Formula; Symmetry; System; measured; Theory; Remark; Volume per atom [Å³ per atom]
Ga2PSb; R3m, #160; -; -; PET-MAD-S 1.6 (machine-learned potential); -; 24.4
NiPS3; C2/m, #12; +3.6% uniaxial strain along [010]; -; PBE+D3(BJ); not the ground state; 18.0
Li8SnO6; R-3; -; volume 8.77 Å³/atom (diffraction); rigid-ion Morse (force field); -; 8.9
LiNbO3; C2/m, #12; -; LiNbO3 (R3c): volume 10.63 Å³/atom (293 K, diffraction); DFT (LDA); -; 11.4